At the GFN1-xTB (tight binding) level, tetragonal SnC5Si2 (I-4) (remark: without LO-TO splitting) shows a highest zone-center phonon frequency of 950 cm⁻¹.
According to r2SCAN meta-GGA, GeSi3 (P-6m2) (remark: without LO-TO splitting) has a highest zone-center phonon frequency of 501 cm⁻¹. In experiments on Si0.75Ge0.25 (diamond-type random alloy, Fd-3m), the highest zone-centre phonon is 502 cm⁻¹ (film, 300 K, Raman scattering).
At the MACE-MPA-0 (machine-learned potential) level, rhombohedral In3B3AlAs7 (R3m) (remark: without LO-TO splitting) shows a highest zone-center phonon frequency of 489 cm⁻¹.
At the GGA-PBEsol level, hexagonal Ni6ZrSi4 (P-6m2) (remark: without LO-TO splitting) shows a highest zone-center phonon frequency of 432 cm⁻¹.
According to GGA-PBEsol, monoclinic Pb4O2SBr2 (C2/m) (remark: without LO-TO splitting) has a highest zone-center phonon frequency of 429 cm⁻¹.
At the GGA-PBEsol level, cubic RhNi3 (Pm-3m) (remark: without LO-TO splitting) shows a highest zone-center phonon frequency of 274 cm⁻¹.
At the HSE06 hybrid DFT level, orthorhombic SnZr5 (Cmmm) (remark: without LO-TO splitting) shows a highest zone-center phonon frequency of 203 cm⁻¹.
According to PET-OMat-S (machine-learned potential), rhombohedral Al3InBP5 (R3m) (remark: without LO-TO splitting) has a highest zone-center phonon frequency of 701 cm⁻¹.
At the r2SCAN meta-GGA level, orthorhombic BaSi6N8O (Imm2) (at p = 3 GPa) (remark: without LO-TO splitting) shows a highest zone-center phonon frequency of 1172 cm⁻¹.
According to MACE-MPA-0 (machine-learned potential), Nb2AuC (R-3m) (remark: without LO-TO splitting) has a highest zone-center phonon frequency of 453 cm⁻¹.
At the HISS level, tetragonal HfCo2Si2 (I4/mmm) (biaxially strained by -2% in the (110) plane) (remark: without LO-TO splitting) shows a highest zone-center phonon frequency of 581 cm⁻¹.
According to GGA-PBEsol, WMo2C3 (Cm) (remark: without LO-TO splitting) has a highest zone-center phonon frequency of 691 cm⁻¹.